First-principles data

G0W0@r2SCAN, with spin-orbit coupling where it matters, averaged at 300 K, over all directions gives HfGeO4 (space group I41/a) a mean hole mass by G0W0 of 3.42 mₑ.

r²SCAN predicts that CrNi<sub>6</sub>In (space group P4/mmm) (remark: the magnetic order is undecided) has a net magnetic moment of 0.2 μB per atom.

r2SCAN0 gives CsZnGaF6 (space group Imma) an electronic permittivity of 2.12, a lowest optical vibration at Γ of 40 cm⁻¹ and a highest vibration at Γ, with the longitudinal shift of 621 cm⁻¹.

Measurements on IrCuB (Fdd2) find a volume of 11.74 Å³/atom (diffraction). r²SCAN predicts that IrCuB (space group Fdd2) has a volume of 12 Å³ per atom.

r2SCAN+U gives ZnFe<sub>2</sub>V<sub>3</sub>O<sub>11</sub> (space group P-1) a formation energy of -2.1 eV per atom.

r²SCAN gives PtIn6Ge2O9 (space group Fm-3m) a lattice thermal conductivity along a at 300 K by the Boltzmann equation in r2SCAN of 2.08 W/(m K), a lattice thermal conductivity along b at 300 K by the Boltzmann equation in r2SCAN of 2.08 W/(m K), a lattice thermal conductivity along c at 300 K by the Boltzmann equation in r2SCAN of 2.08 W/(m K), a free path beyond which half of the heat is carried at 300 K by the Boltzmann equation in r2SCAN of 23.1 nm, a mean lattice thermal conductivity with one isotope of each element at 300 K by the Boltzmann equation in r2SCAN of 2.09 W/(m K) and a share of the heat-carrying phonons' scattering that is by four-phonon collisions at 300 K by the Boltzmann equation in r2SCAN of 15.0 %.

r²SCAN predicts that La<sub>3</sub>ZnO<sub>6</sub> (space group Cmc2<sub>1</sub>) has a calculated band gap of 0.0 eV.

r2SCAN+rVV10 gives Ag<sub>2</sub>CdZn<sub>3</sub>Ga<sub>2</sub>S<sub>8</sub> (space group P1) a lattice thermal conductivity along a at 300 K by the Boltzmann equation in r2SCAN of 3.11 W/(m K), a lattice thermal conductivity along b at 300 K by the Boltzmann equation in r2SCAN of 2.76 W/(m K), a lattice thermal conductivity along c at 300 K by the Boltzmann equation in r2SCAN of 2.90 W/(m K), a free path beyond which half of the heat is carried at 300 K by the Boltzmann equation in r2SCAN of 125.2 nm, a mean lattice thermal conductivity with one isotope of each element at 300 K by the Boltzmann equation in r2SCAN of 2.95 W/(m K) and a share of the heat-carrying phonons' scattering that is by four-phonon collisions at 300 K by the Boltzmann equation in r2SCAN of 22.2 %.

r²SCAN gives MgNi<sub>2</sub>O<sub>3</sub>(O<sub>2</sub>) (space group Cmcm) a volume of 13 Å³ per atom.

r²SCAN predicts that SnVO4 (space group C2/m) has a largest atomic moment of 0.87 μB, a magnetisation of 0.17 T and a lead of parallel spins over the best other order of 10 meV per magnetic atom.

r²SCAN predicts that SrSn<sub>3</sub>Se<sub>4</sub>(11-20) surface (space group R3m) (remark: perhaps lowered by a distortion) has a surface energy of 0.2 J/m².

r2SCAN+U+rVV10 predicts that TiSn<sub>2</sub>O<sub>6</sub> (space group P4<sub>2</sub>/mnm) has a bulk modulus of 222 GPa.